At the DFT-LDA level, pyrite-type GeN2 [Pa-3] (-3% uniaxial strain along [111]) shows a theoretical min. direct gap of 3.329 eV. Measurements on NbCo2Al (Fm-3m) find an ordered moment of 0.67 μB (for Co). According to HSE, Heusler NbCo2Al [Fm-3m] has a N(E) within ~0.2 eV of EF of 0.231 states/eV per atom, a spin polarization ratio near the Fermi energy of 7.07 % and a largest atomic spin magnetic moment of 1.423 μB.